DFT results

compound & symmetry & measured & functional & result \\
\hline
MnCs$_2$I$_2$Cl$_2$ & C2/m & - & r2SCAN+U+rVV10 shifted to the HSE06 gap & long-wavelength refractive index 1.81; ε$_{inf}$ 3.29; refractive index at a wavelength of 589 nm 1.86; Δn (long-wavelength limit) 0.045; Δn at 589 nm 0.055; Abbe value 28 \\
UGa$_2$BaCl$_8$ & Pmmm & - & r2SCAN+rVV10 shifted to the HSE06 gap & long-wavelength refractive index 1.96; ε$_{inf}$ 3.83; refractive index at a wavelength of 589 nm 2.09; Δn (long-wavelength limit) 0.030; Δn at 589 nm 0.084; lowest photon energy with direct absorption coefficient α$_{dir}$ ≥ 1 μm⁻¹ 2.18 eV \\
InN$_2$H$_6$F$_3$ & C2/m & - & r2SCAN+rVV10 shifted to the HSE06 gap & long-wavelength refractive index 1.50; ε$_{inf}$ 2.25; refractive index at a wavelength of 589 nm 1.51; Δn (long-wavelength limit) 0.017; Δn at 589 nm 0.019; Abbe value 73 \\
LuF3 & Pm-3m & LuF3 (Pnma): refractive index 1.525 (at 589 nm, only one index listed), electronic permittivity 2.453 (along c, 295 K, polarized infrared reflectance) & r2SCAN shifted to the HSE06 gap & long-wavelength refractive index 1.38; ε$_{inf}$ 1.90; refractive index at a wavelength of 589 nm 1.38; Abbe value 110; lowest photon energy with direct absorption coefficient α$_{dir}$ ≥ 1 μm⁻¹ 9.09 eV; calculated energy difference ΔE (absorption onset minus band gap) 0.12 eV \\
SnPbO$_4$ & Cmmm & - & r2SCAN shifted to the HSE06 gap & long-wavelength refractive index 2.20; ε$_{inf}$ 4.83; refractive index at a wavelength of 589 nm 2.44; Δn (long-wavelength limit) 0.075; Δn at 589 nm 0.167; lowest photon energy with direct absorption coefficient α$_{dir}$ ≥ 1 μm⁻¹ 1.96 eV \\
Zn$_2$CaCs$_2$S$_4$ & C2/m & - & r2SCAN+rVV10 shifted to the HSE06 gap & long-wavelength refractive index 2.10; ε$_{inf}$ 4.42; refractive index at a wavelength of 589 nm 2.18; Δn (long-wavelength limit) 0.053; Δn at 589 nm 0.059; Abbe value 21 \\
ScPdYSe$_3$ & Cmcm & - & r2SCAN shifted to the HSE06 gap & long-wavelength refractive index 3.41; ε$_{inf}$ 11.7; refractive index at a wavelength of 589 nm 4.37; Δn (long-wavelength limit) 0.093; Δn at 589 nm 0.657; lowest photon energy with direct absorption coefficient α$_{dir}$ ≥ 1 μm⁻¹ 0.99 eV \\
C$_{12}$H$_8$N$_4$O$_9$ & P$\bar{1}$ & - & r2SCAN+rVV10 shifted to the HSE06 gap & long-wavelength refractive index 1.88; ε$_{inf}$ 3.52; refractive index at a wavelength of 589 nm 1.98; Δn (long-wavelength limit) 0.417; Δn at 589 nm 0.526; Abbe value 9.4 \\